According to DFT-PBEsol, cubic Y₃ScCu₄ (Im3̄m, cubic) (+3% biaxial strain in the (001) plane, other dimensions held) has a near-Fermi-level density of states (DOS, window half-width ≈ 0.2 eV) of 0.690 states/eV per atom.

According to DFT (LDA), trigonal Pb₃Si₂C₃ (P3m1, trigonal) has a near-Fermi-level density of states (DOS, window half-width ≈ 0.2 eV) of 0.160 states/eV per atom.

At the r²SCAN+D3(BJ) level, monoclinic Mo₄Se₅S₃ (Cm, monoclinic) (+1% uniaxial strain along [010]) (remark: doubtful) shows an average electron effective mass of 0.79 m₀.

At the PET-OMat-S (machine-learned potential) level, rhombohedral RuCo₂NiSi₈ (R3m, rhombohedral) shows an average volume per atom of 13.5 A^3/atom.

According to vdW-DF-cx, trigonal Ca₃SnBr₈ (P3m1, trigonal) has an average electron effective mass of 0.51 m₀.

According to DFT-PBE, La3Ti2N3O4 (I-4m2) (-3% biaxial strain in the (001) plane) has an average electron effective mass of 0.42 m₀.

At the DFT (LDA) level, trigonal CdGeN₂ (P3m1, trigonal) (+2% biaxial strain in the (10-10) plane) shows a computed VBM–CBM gap of 0.00 eV.

At the DFT-PBEsol level, orthorhombic YGaN₂ (Pmc2₁, orthorhombic) (remark: without LO-TO splitting) shows an ω_max(Γ) of 668 cm⁻¹.

At the vdW-DF-cx level, beta-Si₃N₄ (-3% uniaxial strain along [1-100]) shows a lowest ω_opt(Γ) (< 0 if imaginary) of 153.7 cm⁻¹.

According to DFT (LDA), tetragonal TiO (P4₂/mmc, tetragonal) (at 10 GPa) (remark: doubtful) has a near-Fermi-level density of states (DOS, window half-width ≈ 0.2 eV) of 0.639 states/eV per atom.

According to DFT-PBEsol, trigonal HfZrTiN₃ (P3m1, trigonal) (+3% biaxial strain in the (0001) plane, other dimensions held) (remark: doubtful: the k-mesh, or the interpolation on it, may be too coarse) has a near-Fermi-level density of states (DOS, window half-width ≈ 0.2 eV) of 0.370 states/eV per atom.

At the SevenNet-l3i5 (machine-learned potential) level, trigonal Al₂GaN₃ (P3m1, trigonal) shows an average volume per atom of 11.0 A^3/atom.

At the SevenNet-l3i5 (machine-learned potential) level, monoclinic Bi₃Sb₅ (Cm, monoclinic) (Cm order with 42% unlike pairs) shows an energy relative to the R3m ordering of 7.551 meV per atom.

At the r²SCAN+D3(BJ) level, orthorhombic In₂TeP (Imma, orthorhombic) (at 2 GPa) shows a distance from P to its farthest first-shell neighbor of 2.679 Å and a ΔV/V of -5.675 %.

At the PBE+D3(BJ) level, ZrTe2 (P-3m1) (on the lattice of PtTe2) shows a ρ0λ along c of 33.61 10⁻¹⁶ Ω m².

According to LAK, PbSi4C3Ge2 (R3m) (at 8 GPa) has a near-Fermi-level density of states (DOS, window half-width ≈ 0.2 eV) of 0.090 states/eV per atom.

According to DFT-PBE, TaOS (Pmn21) has an average volume per atom of 15.8 A^3/atom.

According to DFT (LDA), tetragonal Sr₂ZrSnO₆ (I4/m, tetragonal) has a computed VBM–CBM gap of 3.79 eV.

At the DFT-PBEsol level, FePd3B4 (Pm) shows an average of the 7 shortest interatomic distances from the Pd site of 2.345 Å.

According to DFT (LDA), fluorite-type ScH₂ (Fm3̄m, cubic) (remark: without LO-TO splitting) has an ω_max(Γ) of 1237 cm⁻¹.

At the SevenNet-l3i5 (machine-learned potential) level, PtNi3Si4 (Pm) (+1.5% biaxial strain in the (001) plane) shows a strain-induced change in total energy of 3.280 meV per atom and a direction-averaged in-plane stress σip (positive for tension) of 2.649 GPa.

At the DFT-PBEsol level, Au3CdPb (P3m1) (-0.5% uniaxial strain along [11-20]) shows a computed VBM–CBM gap of 0.00 eV.

At the DFT-PBEsol level, tetragonal PtH₄ (I4₁md, tetragonal) (+2% biaxial strain in the (001) plane) shows a strain-induced change in total energy of 1.551 meV per atom and a direction-averaged in-plane stress σip (positive for tension) of 1.712 GPa.

According to DFT-PBE, β-SnS (Cmcm) (-0.5% biaxial strain in the (100) plane) has an average volume per atom of 24.7 A^3/atom. When unstrained SnS (Pnma) is measured, the volume is 24.54 Å³/atom (diffraction).

According to MACE-MPA-0 (machine-learned potential), orthorhombic Al₃PNSb (Imm2, orthorhombic) (remark: doubtful: it relaxed to a cell whose proportions differ from the given one's by over 8%) has a compression modulus of 93 GPa.

At the DFT (LDA) level, orthorhombic LaCuZn (Imm2, orthorhombic) shows a near-Fermi-level density of states (DOS, window half-width ≈ 0.2 eV) of 0.770 states/eV per atom.

According to DFT-HSE06, PbTiO3 (P4mm) (+1.2% biaxial strain in the (100) plane) has a computed direct gap Eg,dir of 3.288 eV.

According to rigid-ion Morse (force field), rhombohedral MgSnO₃ (R32, rhombohedral) (-2.4% uniaxial strain along [11-20]) has a strain-induced change in total energy of 3.972 meV per atom and a uniaxial stress (tension positive) of -4.599 GPa.

At the DFT-PBEsol level, rhombohedral TiCrC₂ (R3̄m, rhombohedral) (-3.6% uniaxial strain along [0001]) shows a mean transverse normal strain of 0.948 %.

At the DFT-PBEsol level, a 2D sheet of SnSSe shows a unit-cell parameter a of 3.725 Å, an avg. NN distance rNN of 2.626 Å, a geometric thickness (center to center of the outermost atoms) of 3.062 Å, a shortest S–neighbor distance in the first coordination shell of 2.596 Å and a distance from S to its farthest first-shell neighbor of 2.596 Å.

At the rev-vdW-DF2 level, TiWCN (R3m) shows a near-Fermi-level density of states (DOS, window half-width ≈ 0.2 eV) of 0.351 states/eV per atom and a ⟨vF⟩ of 5.969 10⁵ m/s.

According to DFT-PBE, a 2D sheet of WHfTe₄ (remark: without LO-TO splitting) has an ω_max(Γ) of 201 cm⁻¹.